NiV2Se4 (C2/m): calculated and measured properties

Volume: measured: 17.41 Å³/atom (diffraction) | calculated: SevenNet-l3i5 (machine-learned potential) 17.34 Å³/atom; r²SCAN+rVV10 18.45 Å³/atom; PBE 17.3 Å³/atom; r²SCAN 18.76 Å³/atom; PBEsol 16.36 Å³/atom